First-principles data

Q: What does WC give for wurtzite CdS (space group P63mc)?
A: The theoretical energy band gap is 1.06 eV.
In the lab, CdS (P63mc) shows a band gap of 2.53 eV (hexagonal).

Task: estimate the MACE-MPA-0 (machine-learned potential) result for stannite Cu2FeSnS4.
Answer: enthalpy of formation -0.34 eV per atom
Experiment gives Cu2FeSnS4 (I-42m) a formation enthalpy of -417.3 kJ/mol (298.15 K, calorimetry of reaction from binary sulfides).

Q: What does PBEsol give for SnSiO4 (space group No. 150)?
A: The cell volume per atom is 19.5 Å³/atom.

Task: estimate the GLLB-SC result for WMoTe4 (space group No. 187) (biaxial ε∥ = +3%, (0001) plane).
Answer: hole effective mass mh* harmonically averaged over directions 1.191 m₀

Q: What does PET-OMat-S (machine-learned potential) give for Y2MnFePb2 (space group No. 115)?
A: The cell volume per atom is 23.6 Å³/atom.

Q: What does HSE06@PBE give for Ag2Al2SeS3 (space group No. 5)?
A: The theoretical minimum direct energy gap is 2.858 eV.

Task: estimate the PET-OMat-S (machine-learned potential) result for Fe4Co3Pt (space group No. 123) (biaxial ε∥ = +2%, (100) plane).
Answer: cell volume per atom 12.3 Å³/atom

Q: What does LDA give for Cd5ZnTe6 (space group P3m1)?
A: The effective mass of electrons is 0.06 m₀.